DFT results

r2SCAN+rVV10 run on AlNbP2Cl2 (P2/m) finished: theoretical band gap = 0.00 eV
GGA-PBE run on ordered Ta0.25Nb0.75C (Pmmm, no. 47), +3% [001] uniaxial strain finished: theoretical band gap = 0.00 eV
optB88-vdW run on LiLaRu2O6 (P4/mmm, no. 123) finished: theoretical band gap = 0.00 eV
PBE0@PBE run on ZrOS (P-4m2), at 5 GPa finished: theoretical band gap = 3.55 eV
DFT-LDA run on BN (F-43m), at 1.5 GPa finished: theoretical band gap = 4.36 eV [measured: BN (zincblende, F-43m) at ambient pressure: band gap = 6.4 eV (300 K)]
DFT-LDA run on rhombohedral BTO (R3m, no. 160) finished: theoretical band gap = 2.29 eV [measured: BaTiO3 (P4mm): band gap = 3.3 eV (n-type)]
GGA-PBEsol run on titanium monosilicide (Cmmm, no. 65), (001)-plane biaxial strain: +1.5% finished: theoretical band gap = 0.00 eV [measured: unstrained TiSi (Pnma): band gap = 0 eV (metallic, no gap)]
PBEsol+D3 run on 3C-SiC (F-43m), +3% biaxial strain in the (001) plane finished: theoretical band gap = 0.79 eV [measured: unstrained SiC (3C, F-43m): band gap = 2.23 eV (298 K, indirect)]
rev-vdW-DF2 run on Ge4STe3 (Pm), +1.5% biaxial strain in the (001) plane (remark: doubtful: the k-points may have missed a band edge, or a crossing of bands) finished: theoretical band gap = 0.45 eV
HSE06@PBE run on Mg2Sb3AsO12 (Cmm2, no. 35) finished: theoretical band gap = 2.98 eV
HSE06 hybrid DFT run on molybdenum diselenide, free-standing 2D crystal finished: theoretical band gap = 1.90 eV
DFT-LDA run on ordered PbSe0.5Te0.5 (R-3m, no. 166) finished: theoretical band gap = 0.36 eV [measured: PbSe0.5Te0.5 (alloy, Fm-3m): band gap = 0.3 eV (300 K, optical gap)]